| formula | space group | functional | Hill-averaged Poisson ratio | longitudinal wave speed c$_L$ in a polycrystal [km/s] | isotropic aggregate V$_S$ [km/s] | Debye temperature from elastic wave velocities [K] | experiment |
|---|---|---|---|---|---|---|---|
| IrPb$_2$ | #225 | PET-OMAD-S (machine-learned potential) | 0.401 | 2.924 | 1.190 | 139.3 | - |
| C15 TaV$_2$ | #227 | HSE | 0.476 | 4.695 | 0.995 | 138.1 | Poisson's ratio 0.375 (300 K, resonant ultrasound spectroscopy), Debye temperature 295 K (polycrystal, from elastic constants, resonant ultrasound spectroscopy) |
| ordered PdIn$_{1.5}$Ga$_{0.5}$ | #224 | PET-MAD-S 1.6 (machine-learned potential) | 0.411 | 3.669 | 1.429 | 175.1 | - |
| bcc tungsten | - | GGA-PBEsol | 0.291 | 5.236 | 2.844 | 377.3 | Poisson's ratio 0.28 (wire), longitudinal speed of sound 5.22 km/s (polycrystal, 295 K), transverse speed of sound 2870 m/s, or 2.87 km/s (bcc), Debye temperature 405 K |